Simulation summary

DFT-PBEsol gives neutral antisite arsenic on the phosphorus sublattice in Ni2PAs (C2/m, monoclinic) (calculated in a cell of 32 atoms) an average nearest-neighbor outward relaxation at the defect site of 0.114 angstrom and a maximum displacement of a host atom from its unrelaxed position of 0.187 angstrom.
DFT-PBEsol gives the FeB (001) surface (Cmcm, orthorhombic) (4.4 Å thick layer) a surface energy per unit area of 3.5 J/m2.
DFT-r2SCAN gives In2Ga2AlP2As3 (Cm, monoclinic) a me* of 0.08 m₀.
DFT-PBEsol gives the B1 MgO (110) surface (16.4 Å thick layer) a theoretical minimum vertical band gap of 2.191 eV. In the lab, bulk MgO (Fm-3m) shows a band gap of 7.8 eV.
r2SCAN+rVV10 predicts that the TiVCN (110) surface (P4/mmm, tetragonal) (10.4 Å thick layer) has a work function of 3.8 eV.
DFT-PBEsol predicts that the CuCrS2 (11-20) surface (R3m, rhombohedral) (3.5 Å thick layer) has a work function of 4.8 eV.
DFT-r2SCAN gives HfWC2 (P-6m2, hexagonal) an atomic volume of 12 Å3/atom.
DFT-PBE predicts that Cd2Zn3S5 (Cm) has a lattice constant a of 6.874 angstrom, a lattice constant b of 3.969 angstrom and a c-axis length of 16.54 angstrom.
DFT-r2SCAN gives 21R-SiC a theoretical width of the largest electronic gap close to EF of 2.223 eV and a theoretical HOMO-LUMO gap of 2.223 eV. When SiC (R3m) is measured, the band gap is 2.86 eV (21R, 4.2 K, indirect, exciton gap (exciton binding energy not added)).
RPBE predicts that the cubic BN (110) surface (5.1 Å thick layer) has a theoretical E_gap of 2.6 eV. In the lab, bulk BN (cubic, F-43m) shows a band gap of 6.36 eV.
DFT-PBEsol predicts that a neutral arsenic vacancy defect (site 4 of 4) in Ga5As4Sb (Cm, monoclinic) (calculated in a cell of 30 atoms) has a theoretical HOMO-LUMO gap of 0.000 eV.
DFT-PBE predicts that the layered hexagonal AlN (11-20) surface (16.5 Å thick layer) (remark: doubtful: it includes the strain energy of another functional's geometry) has a surface energy per unit area of 2.0 J/m2.
DFT-PBEsol predicts that a germanium-for-indium substitution in InSb (P3m1, trigonal) (1 out of 18) has a lattice constant a of 4.609 angstrom, a c-axis length of 7.508 angstrom, an avg. dopant–NN distance (4 neighbors) of 2.723 angstrom and a relative change in volume per atom of -0.537 %.
DFT-PBEsol predicts that the (010) surface of Zn2SiO4 (Pbam) (9.4 Å film) has a surface energy per unit area of 1.0 J/m2.
DFT (LDA) gives the Ga3P2As (010) surface (Imm2, orthorhombic) (11.7 Å thick layer) a theoretical E_gap of 0.8 eV.
DFT-HSE06 gives the ScIn2N3 (100) surface (Cmc21, orthorhombic) (16.0 Å thick layer) a theoretical minimum vertical band gap of 2.407 eV.
PET-MAD-S 1.6 (machine-learned potential) predicts that HfTiN2 (P4/mmm, tetragonal) has an atomic volume of 11 Å3/atom.
DFT-PBEsol predicts that Pb2Sn2S2TeSe (Pm, monoclinic) has an energy relative to the composition-weighted average of PbSnSSe and PbSnSTe in their R3m forms of 9.648 meV/atom.
rVV10 predicts that a neutral phosphorus vacancy defect in wurtzite BP (P63mc, hexagonal) (calculated in a cell of 36 atoms) has a total spin magnetic moment of the cell of 1.011 Bohr magnetons and a maximum local spin moment of 0.144 Bohr magnetons.
DFT-PBEsol predicts that In2Al2P3As (P1, triclinic) (+0.5% biaxial strain in the (001) plane, indexed on the ordered cell) has a lattice constant a of 4.070 angstrom, a lattice constant b of 6.975 angstrom and a c-axis length of 7.019 angstrom.
DFT-r2SCAN predicts that CdZnSSe (R3m, rhombohedral) has a lattice constant a of 4.044 angstrom, a c-axis length of 40.59 angstrom, a density of 5.006 g/cc, a nearest-neighbor distance averaged over all atoms of 2.460 angstrom and a minimum nearest-neighbour distance of 2.330 angstrom.
DFT-PBE predicts that Al3In (Pm-3m) has an atomic volume of 19 Å3/atom.
PET-OMat-S+D3(BJ) (machine-learned potential) gives K4PbI6 (Pbam) a formation energy per atom of -1.5 eV per atom.
DFT-r2SCAN gives the MgZnTe2 (11-20) surface (R3m, rhombohedral) (4.4 Å thick layer) an IP of 5.9 eV.